Computed values

## spinel ZnFe2O4 (space group Fd-3m)
r²SCAN+U results
shear elastic modulus: 75 GPa
elastic modulus (E): 199 GPa
measured: shear modulus 62.5 GPa (single crystal, Hill average of ultrasonic elastic constants of Watanabe et al.)

## Al1 Nb1 Ti4 (space group P21/m, no. 11)
DFT-r2SCAN results
shear elastic modulus: 49.3 GPa